- rhombohedral Ba4SSe3 (R-3m, rhombohedral), neutral barium vacancy (next to 3 S and 3 Se), calculated in a cell of 32 atoms: DFT (r2SCAN) mean outward shift of the defect site's first shell of neighbours 0.175 Å, largest shift of a host atom 0.202 Å
- monoclinic Pb7Se4Te3 (Cm, monoclinic), neutral interstitial tellurium, 42-atom cell, μ_i = μ_i(pure element): OFR2 (remark: doubtful: it includes the strain energy of another functional's geometry) formation energy 1.66 eV
- TiSiC2 (P63mc): SCAN computed widest gap near the Fermi level 1.421 eV, computed gap between filled and empty levels 1.421 eV
- hexagonal Ni3In (P63/mmc, hexagonal), nickel-site copper, 1/18 substitution: DFT-PBEsol lattice constant a 5.273 Å, lattice constant c 4.173 Å, mean distance from the doped site to its 12 nearest neighbours 2.609 Å, change in volume per atom 0.319 %
- tetragonal K2TlPO4 (I-42m, tetragonal): DFT-PBEsol formation energy -1.95 eV per atom
- Pt5Au4 (I4/mmm), neutral Pt-on-Au antisite, 27-atom cell, Pt-rich: r2SCAN+rVV10 formation energy 0.20 eV
- orthorhombic AuAg14Bi (Amm2, orthorhombic), neutral silver vacancy (site 3 of 7), calculated in a cell of 32 atoms: DFT (LDA) density of states within about 0.4 eV of the Fermi level 0.297 states/eV per atom
- CaInCl3 (Cmcm), neutral H interstitial, 30-atom cell: Hartree-Fock net spin moment of the cell 1 μB, largest spin moment on one atom 0.379 μB
- cubic RhAsTe (P213, cubic): r2SCAN+D3(BJ)+SOC formation energy -0.58 eV per atom
- orthorhombic InGaN2 (Amm2, orthorhombic), neutral nitrogen vacancy (site 4 of 5), calculated in a cell of 32 atoms: hybrid DFT (HSE06) computed widest gap near the Fermi level 1.918 eV, computed gap between filled and empty levels 0.000 eV [lab value: In0.5Ga0.5N (alloy, wurtzite, P63mc): band gap = 1.75 eV (film, 295 K, optical absorption)]
- orthorhombic MgZn3Ga2 (Immm, orthorhombic), magnesium-site tin, 1/6 substitution: hybrid DFT (HSE06) substitution energy 1.14 eV
- USiSe (I4/mmm): rev-vdW-DF2+SOC density of states within about 0.2 eV of the Fermi level 1.384 states/eV per atom, largest spin moment on one atom 1.083 μB, largest orbital moment on one atom, in size 1.557 μB
- tetragonal Ti3RhZn2 (P4mm, tetragonal), neutral titanium vacancy (next to 9 Ti and 5 Zn), calculated in a cell of 24 atoms: DFT (r2SCAN) mean outward shift of the defect site's first shell of neighbours -0.102 Å, largest shift of a host atom 0.284 Å
- cubic Mg2YAu (F-43m, cubic), neutral magnesium on the yttrium site, calculated in a cell of 32 atoms: MS1 density of states within about 0.4 eV of the Fermi level 0.498 states/eV per atom
- Mg2ZrIr3 (P2/m), Hf substituting for Zr, 1 in 8: DFT (r2SCAN) lattice constant a 4.479 Å, lattice constant b 6.284 Å, lattice constant c 7.063 Å, mean distance from the doped site to its 14 nearest neighbours 2.926 Å, change in volume per atom -0.136 %
- chalcopyrite silver indium telluride, tellurium-site phosphorus, 1/16 substitution: DFT (r2SCAN) lattice constant a 6.481 Å, lattice constant c 12.70 Å, mean distance from the doped site to its 4 nearest neighbours 2.477 Å, change in volume per atom -2.405 %